{"formula": "MgPb4S5", "sg": "#166", "xc": "r2SCAN", "unit-cell parameter a [Å]": 4.102, "c lattice constant [Å]": 51.10, "mass density [g/cm³]": 6.780, "average nearest-neighbor distance ⟨d_NN⟩ [Å]": 2.891}
{"formula": "Cu4MnMgSi2S8", "sg": "#6", "xc": "PET-OMat-S (machine-learned potential)", "atomic volume [Å³ per atom]": 18.8}
{"formula": "TaTi3CN3", "sg": "#123", "xc": "HSE06", "enthalpy of formation [eV per atom]": -1.51}
{"formula": "TiZrTe4", "sg": "#10", "case": "+2.4% isotropic strain within the (100) plane", "xc": "LDA", "atomic volume [Å³ per atom]": 27.9}
{"formula": "Zr2CaTeO8", "sg": "#65", "case": "-3% isotropic strain within the (001) plane", "xc": "r2SCAN", "calculated minimum direct band gap [eV]": 3.543}
{"formula": "PdCu2Ir2", "sg": "#12", "xc": "LDA", "calculated E_gap [eV]": 0.00}
{"formula": "W2TiMoTe8", "sg": "P-6m2", "case": "+1.5% uniaxial strain along [11-20]", "xc": "rVV10", "mean density of states in a window of roughly ±0.4 eV centred on E_F [states/eV per atom]": 0.301, "strain energy per atom [meV atom⁻¹]": 1.562, "uniaxial stress σ (positive in tension) [GPa]": 1.270}
{"formula": "Pt3S8", "sg": "#148", "xc": "PBEsol", "atomic volume [Å³ per atom]": 17.7}
{"formula": "Hg4S3Te", "sg": "P-4m2", "xc": "vdW-DF2", "enthalpy of formation [eV per atom]": 0.00}
{"formula": "AlPtMo3Ti3", "sg": "#146", "xc": "r2SCAN", "intrinsic resistivity at 300 K [μΩ·cm]": 132.9}
{"formula": "Ba2SCl2", "sg": "#164", "xc": "r2SCAN+D3(BJ)", "atomic volume [Å³ per atom]": 32.3}
{"formula": "ZnRuLaB2", "sg": "#119", "xc": "LDA", "atomic volume [Å³ per atom]": 14.3}
{"formula": "Au3Cs3P2", "sg": "#166", "case": "+2.25% [11-20] uniaxial strain, lateral dimensions fixed", "xc": "PBEsol", "frequency of the lowest Γ-point optical mode (negative values denote imaginary frequencies) [1/cm]": 30.76}
{"formula": "Cu3Mo", "sg": "#123", "case": "at the lattice parameters of TaCu3", "xc": "PBEsol", "calculated E_gap [eV]": 0.00}
{"formula": "AlB2As3", "sg": "#156", "xc": "PBEsol", "remark": "without LO-TO splitting", "highest optical phonon frequency at Γ [1/cm]": 662}
{"formula": "AlB2", "sg": "P6/mmm", "experiment": "highest zone-centre phonon = 980 cm⁻¹ (hexagonal AlB2-type, Raman scattering)", "xc": "PET-OMAD-S (machine-learned potential)", "remark": "without LO-TO splitting", "highest optical phonon frequency at Γ [1/cm]": 938}
{"formula": "Pd5Mg", "sg": "#65", "case": "-1.2% isotropic strain within the (001) plane", "xc": "r2SCAN", "unit-cell parameter a [Å]": 3.814, "unit cell dimension b [Å]": 11.72, "c lattice constant [Å]": 4.008, "mass density [g/cm³]": 10.31, "average nearest-neighbor distance ⟨d_NN⟩ [Å]": 2.725, "shortest Pd nearest-neighbour distance [Å]": 2.720}
{"formula": "MnRhCoSi", "sg": "F-43m", "xc": "HISS", "remark": "without LO-TO splitting", "highest optical phonon frequency at Γ [1/cm]": 288}
{"formula": "AgCu2Ni9", "sg": "#12", "xc": "HSE06", "remark": "doubtful", "enthalpy of formation [eV per atom]": -0.04}
{"formula": "MgHgS2", "sg": "R-3m", "xc": "MACE-MPA-0 (machine-learned potential)", "frequency of the lowest Γ-point optical mode (negative values denote imaginary frequencies) [1/cm]": 71.90}
{"formula": "Ru3WN4", "sg": "#156", "xc": "PBEsol", "elastic modulus C33 [GPa]": 554.3, "elastic modulus C44 [GPa]": 51.96, "ν (Hill average)": 0.372, "longitudinal sound velocity v_l (polycrystalline) [km/s]": 6.062, "S-wave velocity of the polycrystalline material [km/s]": 2.732, "Debye temperature from elastic constants [K]": 414.2}
{"formula": "Ga6AsSb5", "sg": "Pmm2", "xc": "PET-MAD-S 1.6 (machine-learned potential)", "shear modulus (VRH average) [GPa]": 31.38, "Hill-averaged Young's modulus [GPa]": 78.11, "ν (Hill average)": 0.244, "empirically predicted hardness H_V [GPa]": 4.739, "longitudinal sound velocity v_l (polycrystalline) [km/s]": 4.115, "S-wave velocity of the polycrystalline material [km/s]": 2.393}
{"formula": "Al2GeSi", "sg": "#8", "xc": "PBEsol", "average nearest-neighbor distance at the 8-coordinate Al site [Å]": 2.752}
{"formula": "BiCaAu", "sg": "#216", "xc": "rev-vdW-DF2", "frequency of the lowest Γ-point optical mode (negative values denote imaginary frequencies) [1/cm]": 89.97}